Calculated properties

1. ZrFe$_{2}$Si$_{2}$ [Pbcm, orthorhombic]: r2SCAN volume 13.5 Å³ per atom
2. Cu$_{2}$Ga$_{2}$Se$_{3}$S [C2, monoclinic]: HSE06 magnetic moment 0.00 μB per atom
3. In$_{4}$GeBi$_{2}$Te [I$\bar{4}$2m, tetragonal]: r²SCAN+rVV10 density 6.38 g/cm³, energy above competing phases 15 meV/atom, cohesive energy 2.88 eV/atom, states at Fermi level 0.00 per eV per atom
4. Y$_{3}$C [Immm, orthorhombic]: rev-vdW-DF2 density 4.63 g/cm³, energy above competing phases 57 meV/atom, states at Fermi level 1.39 per eV per atom
5. Y$_{3}$Zr$_{2}$N$_{4}$ [P$\bar{3}$m1, trigonal]: r2SCAN formation energy -1.73 eV per atom
6. MnBO$_{3}$ [C2/c, monoclinic]: r²SCAN+U calculated least direct gap 0.62 eV
7. C$_{6}$O$_{3}$N$_{6}$ [P6$_{3}$/m, hexagonal]: the study of doping limits (r²SCAN+rVV10, against HSE06's band edges) p-type doping limit above the valence-band top 0.99 eV, n-type doping limit below the conduction-band bottom 0.62 eV
8. Cu3Au2 [P4/m], (111) surface: r2SCAN work function 4.69 eV
9. stannite-type Cu$_{2}$ZnSnSe$_{4}$: r²SCAN+rVV10 magnetic moment 0.00 μB per atom
10. orthoferrite YFeO$_{3}$, (121) slab, on: anion, u: Fe 1: r²SCAN+U with 1 eV on Fe adsorption energy of H on an anion -0.98 eV
11. Mg2Pd [Fd-3m], interstitial H: r2SCAN (remark: in a cell of 24 atoms) binding energy of one added H atom 0.09 eV, volume that one added H atom takes up 3.9 Å³
12. Ti2AsTe2 [R-3m], (0001) surface: optB86b-vdW surface energy 0.23 J/m²
13. sulvanite-type Cu3TaSe4 [P-43m]: a fit to the RPA's screening (on r²SCAN's bands) inverse range of the screening 1.25 Å⁻¹
14. L10 PtZn [P4/mmm]: r²SCAN+rVV10 magnetic moment 0.00 μB per atom
15. RhO2 [P42/mnm]: r2SCAN elongation of the equilibrium shape 1.1, flatness of the equilibrium shape 1, share of the equilibrium shape on its main form of face 45 %, mean surface energy of the equilibrium shape 1.64 J/m², formation energy of a 5 nm particle -0.816 eV per atom, sphericity of the equilibrium shape 0.92
16. B$_{6}$As [R$\bar{3}$m, rhombohedral], (10$\bar{1}$1) slab: band alignment in G0W0 (on r²SCAN's bands) (remark: about 0.5 eV less on a face of like energy) ionisation energy by G0W0 7.49 eV, electron affinity by G0W0 at the most stable face 3.92 eV
17. Zr$_{3}$TiO$_{8}$ [I$\bar{4}$2m, tetragonal], antimony dopant on a titanium site: r²SCAN, against HSE06's band edges defect's donor level, below the conduction-band bottom 1.32 eV, defect's acceptor level, above the valence-band top 3.81 eV, defect's deepest level, from the nearer band edge 1.32 eV, peak of the defect's emission 2.54 eV, defect's classical barrier to capture 1.58 eV
18. PbTi$_{2}$O$_{6}$ [C2/m, monoclinic]: r2SCAN volume 12.1 Å³ per atom
19. ScAlCO [R-3m], (01-12) surface: band alignment in G0W0 (on r²SCAN's bands) ionisation energy by G0W0 at the most stable face 4.03 eV, electron affinity by G0W0 at the most stable face 2.50 eV
20. weberite-type Ba$_{2}$U$_{2}$O$_{7}$, (011) slab: r2SCAN (remark: may be polar) surface energy 1.02 J/m²
21. Sc16W15N48S [R3]: r²SCANh calculated band gap 2.49 eV
22. TiRhAs [Pnma], (210) surface: r2SCAN surface energy 1.43 J/m²
23. layered perovskite Sr$_{2}$RuO$_{4}$: r2SCAN elongation of the equilibrium shape 1, flatness of the equilibrium shape 1.17, share of the equilibrium shape on its main form of face 40 %, mean surface energy of the equilibrium shape 0.93 J/m², formation energy of a 5 nm particle -2.241 eV per atom, share of the equilibrium shape on {001} 39.5 %
24. Sr$_{2}$PdZn [R3m, rhombohedral], (0001) slab: the study of adsorption in the RPA (on RPBE's orbitals and structures) energy of CO on one atom less that at its best other site, in the RPA 0.28 eV
25. K$_{4}$HfTe$_{4}$ [P4$_{2}$/nmc, tetragonal]: r²SCAN+rVV10 bulk modulus 17 GPa
26. TaNb$_{2}$O$_{6}$ [P4$_{2}$/mnm, tetragonal]: PBEsol shear modulus 101 GPa, Young's modulus 267 GPa
27. Ti$_{2}$Sn [P$\bar{6}$2m, hexagonal], (20$\bar{2}$1) slab: r2SCAN (remark: perhaps lowered by a distortion) surface energy 1.39 J/m²
28. Y$_{3}$Si$_{2}$ [P4/mbm, tetragonal]: r2SCAN volume 23.9 Å³ per atom
29. YBi$_{3}$O$_{6}$ [R$\bar{3}$, rhombohedral]: r2SCAN volume 17.3 Å³ per atom
30. 1T-TaS$_{2}$, (0001) slab: r²SCAN+rVV10 work function 5.20 eV; vs measured: TaS2 (P-3m1): work function = 5.2 eV
31. cubic Laves phase SrAl$_{2}$, (111) slab: r2SCAN work function 2.22 eV
32. CaOs$_{2}$P$_{2}$ [I4/mmm, tetragonal]: r²SCAN+rVV10 density 10.02 g/cm³, energy above competing phases -28 meV/atom, cohesive energy 5.99 eV/atom, states at Fermi level 0.26 per eV per atom